Cs2NaCrF6 (Fm-3m), (110) surface, 9.2 Å film; DFT-HSE06; mean distance to the closest neighbouring atom: 2.157 Å; film thickness (nucleus to nucleus): 8.682 Å; smallest interatomic separation: 1.863 Å
CaMgAl (P-62m), In substituting for Al (next to 6 Ca and 3 Mg), 1 in 9; DFT-r2SCAN (remark: doubtful: the k-mesh, or the interpolation on it, may be too coarse); a: 8.081 Å; c-axis lattice parameter: 4.103 Å
Cu4ScMg (F-43m), neutral Sc antisite on the Mg site, supercell size: 48 atoms, reference: pure elements; PET-MAD-S 1.6 (machine-learned potential); energy of formation: 0.19 eV
Y3Si (Pnma), neutral Y vacancy (3-fold site), 32-atom cell; HSEsol; N(E) within ~0.4 eV of EF: 0.847 states/eV per atom
ScAsTe (Pnma), (010) surface, 7.8 Å film; HISS; calculated E_gap: 1.00 eV
Cu2CdSnSTe3 (Cm), Se substituting for Te (site 2 of 2), 1 in 12; HISS; calculated gap between the highest occupied and lowest unoccupied levels: 1.202 eV
Sn5Ge5Si2 (P3m1), Al replacing Ge (site 1 of 5), 1 out of 15; HISS; calculated gap between the highest occupied and lowest unoccupied levels: 0.000 eV
Bi6Sb3AsSe4 (P1); DFT-PBEsol; N(E) within ~0.4 eV of EF: 0.328 states/eV per atom; ΔE_mix vs. C2/m Bi3Sb2Se2 and C2/m Bi3As2Se2: 3.362 meV/atom
Ga4Zn2Y3 (C2/m), In replacing Ga (next to 2 Ga and 1 Zn), 1 out of 12; DFT-PBEsol; N(E) within ~0.4 eV of EF: 0.498 states/eV per atom
Gd3InO6 (R-3), Pb substituting for In (site 2 of 2), 1 in 4; DFT-HSE06; calculated max. energy gap near EF: 2.416 eV; calculated gap between the highest occupied and lowest unoccupied levels: 1.128 eV; net magnetic moment of the simulation cell (spin only): 83 μ_B; maximum spin magnetic moment on a single atom: 6.845 μ_B
HfWTi3C5 (R3m), neutral Ti-on-Hf antisite, 40-atom cell, from the pure elements; TM (remark: doubtful: it includes the strain energy of another functional's geometry); energy of formation: 0.17 eV
W2MoS4Te2, sheet; DFT (LDA) (remark: doubtful); electron affinity: 3.64 eV
orthorhombic Cu2BaS2; DFT-r2SCAN; a: 9.240 Å; unit-cell parameter b: 4.027 Å; c-axis lattice parameter: 10.35 Å [observed: a = 9.273, b = 4.053, c = 10.38 Å (diffraction, on the paper's own axes)]
ReI3 (P21/m), S substituting for I (site 3 of 6), 1 in 18; r²SCAN+rVV10; substitutional energy: 0.71 eV
Al2RhFe(1 1 0) surface (P4/mmm), 6.2 Å thick layer; DFT-r2SCAN; magnetic moment per atom: 0.55 Bohr magnetons per atom
YNiZnSi2 (I-4m2), (100) surface, 3.9 Å film; DFT (LDA); work function φ: 3.74 eV
Sn3SrCs4Se9 (R3), neutral O interstitial defect, supercell size: 34 atoms; DSH; calculated max. energy gap near EF: 3.445 eV; calculated gap between the highest occupied and lowest unoccupied levels: 3.445 eV
CuNi4Se8(0 0 1) surface (F-43m), 4.9 Å thick layer; DFT-HSE06; calculated E_gap: 0.00 eV
AlGa2N2P(1 0 0) surface (Imm2), 6.8 Å thick layer; PBEsol+D3(BJ); electron affinity: 3.70 eV
Pt2Nb(1 1 0) surface (Immm), 11.4 Å thick layer; DFT-r2SCAN; N(E) within ~0.2 eV of EF: 0.657 states/eV per atom
WHfSi (Pnma), Ga replacing W, 1 out of 8; MS-PBEl (remark: doubtful: it includes the strain energy of another functional's geometry); substitutional energy: 1.01 eV
Pd4Sr2As3 (I-4m2), In replacing Pd (3-fold site), 1 out of 20; DFT-HSE06; N(E) within ~0.4 eV of EF: 0.251 states/eV per atom
Al2AgCo (P-3m1), In replacing Al, 1 out of 18; PBEsol+DMFT; long-time d-shell moment in the paramagnet (maximum over sites): 0.385 μ_B; largest instantaneous d-shell moment m_inst: 1.388 μ_B
Pt5Co4Fe(1 1 0) surface (Pmmm), 4.3 Å thick layer; DFT-PBEsol; surface energy σ: 2.04 J/m2
CuCo3Nb2 (Ama2); MACE-MPA-0 (machine-learned potential); Voigt–Reuss–Hill shear modulus: 67.93 GPa; polycrystalline Young's modulus (Hill): 184.0 GPa; νH: 0.354; polycrystalline P-wave velocity: 5.751 km s⁻¹; aggregate shear-wave velocity VS: 2.733 km s⁻¹; Debye temperature derived from elastic moduli: 389.6 K
Zn3Zr16Hf2N3 (P1), middle impurity pair; DFT-r2SCAN; N(E) within ~0.4 eV of EF: 0.756 states/eV per atom; pair association energy (negative favors association): 0.078 eV
benitoite-type BaSi4O9, Ge replacing Si (6-fold site), 1 out of 8; DD-RSH-CAM; calculated max. energy gap near EF: 8.487 eV; calculated gap between the highest occupied and lowest unoccupied levels: 8.487 eV
Sn2Ge3Si7 (Cm), neutral Sn vacancy (next to 4 Si), 36-atom cell; r²SCAN+SOC; calculated gap between the highest occupied and lowest unoccupied levels: 0.000 eV
Al2CaSi2 (P63/mmc), neutral Ca vacancy, supercell size: 30 atoms, reference: pure elements; DFT-HSE06 (remark: doubtful: it includes the strain energy of another functional's geometry); energy of formation: 3.22 eV
WV2IrO8 (Imm2); DFT-r2SCAN; N(E) within ~0.4 eV of EF: 0.228 states/eV per atom; spin polarization near the Fermi level: 82.24 %; maximum spin magnetic moment on a single atom: 1.430 μ_B
Ga6CoLa (P4/mmm), Al replacing Ga (next to 2 Co and 3 Ga), 1 out of 24; DFT-HSE06; substitutional energy: -0.19 eV
Au4LaBa(1 0 0) surface (I-4m2), 4.2 Å thick layer; r²SCAN+SOC; work function φ: 3.29 eV